When Ba1 Cu4 Sb2 in R-3m is calculated with DFT-HSE06, the density of states N(E) averaged over approximately EF ± 0.2 eV is 0.204 states/eV per atom.
Experimentally, Mg1 O3 Si1 (Pbca) has a volume of 10.43 Å³/atom (diffraction). We ran DFT-HSE06 on Mg1 O3 Si1 in P2_1/c and found that its volume per atom is 11 Å³ per atom.
We ran DFT-PBEsol on Au1 Cs1 Se2 Te1 in C2/c and found that its frequency of the lowest Γ-point optical mode (negative values denote imaginary frequencies) is 15.31 cm⁻¹.
We ran TM on Co3 Ni2 Pt2 Ru1 in P-4m2 (at a pressure of 4 GPa) and found that its theoretical Eg is 0.0 eV.
We ran DFT-PBEsol on Ti2SiGeO8 in I-4m2 and found that its me* is 3.83 m_e.
We ran PET-OMat-S (machine-learned potential) on Cu3 P1 S4 in I-42m and found that its K0 is 82 GPa.
We ran DFT-r2SCAN on Y3FeIn in Pm-3m and found that its polycrystalline Poisson's ratio ν (Hill average) is 0.278, its longitudinal sound speed in the polycrystalline material is 4.119 km/s, its isotropic aggregate VS is 2.284 km/s and its ΘD (elastic) is 252.8 K.
When Si2 V1 in Pnma is calculated with LAK, the density of states N(E) averaged over approximately EF ± 0.4 eV is 0.556 states/eV per atom.
We ran DFT-HSE06 on delafossite PtCoO2 (-1% [1-100] uniaxial strain) and found that its density of states N(E) averaged over approximately EF ± 0.2 eV is 0.063 states/eV per atom, its E(ε) − E(0) is 0.418 meV per atom and its stress along the uniaxial loading direction (positive for tension) is -1.751 GPa.
When C7H3F2N in P2_1/m is calculated with rVV10, the theoretical direct band gap is 3.319 eV.
When Fe4 Ga1 Ir2 Sn1 in P-4m2 is calculated with PET-OMat-S (machine-learned potential), the C44 is 100.9 GPa, the polycrystalline Poisson's ratio ν (Hill average) is 0.360, the longitudinal sound speed in the polycrystalline material is 4.589 km/s, the isotropic aggregate VS is 2.148 km/s and the ΘD (elastic) is 299.7 K.
When ordered Y3Sc0.5Ga0.5N4 in P2/m is calculated with revTPSS, the mh* (harmonic average over directions) is 0.382 m_e and the median photon energy hν for optical transitions is 3.723 eV.
We ran DFT-PBEsol on ordered Hg0.5Cd0.5S0.75Te0.25 in Cm and found that its formation enthalpy is -0.3 eV/atom.
When Rb3NaAu2Bi2 in Pm is calculated with DFT-r2SCAN, the volume per atom is 37 Å³ per atom.
When As1 Cd1 Na1 O4 in I-4 (fixed NaZnAsO4 cell) is calculated with SevenNet-0 (machine-learned potential), the C11 is 59.74 GPa, the C12 is 41.05 GPa, the C13 is 34.45 GPa, the C33 is 19.65 GPa and the C44 is 15.39 GPa.
We ran PET-MAD-S 1.6 (machine-learned potential) on Pb2SiTeSe3 in P21/m and found that its frequency of the lowest Γ-point optical mode (negative values denote imaginary frequencies) is -51.22 cm⁻¹.